Computed values

Formula & Symmetry & Case & Theory & Result & experimental value \\
\hline
ordered MoS1.75Se0.25 & P3m1, #156 & neutral Se on the Mo site (SeMo) (site 2 of 4), 48-atom cell, chemical potentials of the pure elements & PBE+D3(BJ) & energy of formation 6.14 eV & - \\
H2FeO2 & P-3m1 & - & rev-vdW-DF2 & formation energy per atom -0.97 eV/atom & formation enthalpy -569 kJ/mol (298.15 K, precipitated) \\
epsilon-GaSe & - & 2D sheet, number of layers: 2 & LDA+SOC & calculated bandgap 1.30 eV & GaSe (trilayer, P-6m2): band gap 2.3 eV (few layers, film, 3 layers, scanning tunnelling spectroscopy) \\
WGe2 & Immm, #71 & ε_biaxial = +0.8%, strain plane (100) & GGA-PBE & density of states within about 0.4 eV of the Fermi energy 0.298 states/eV per atom & - \\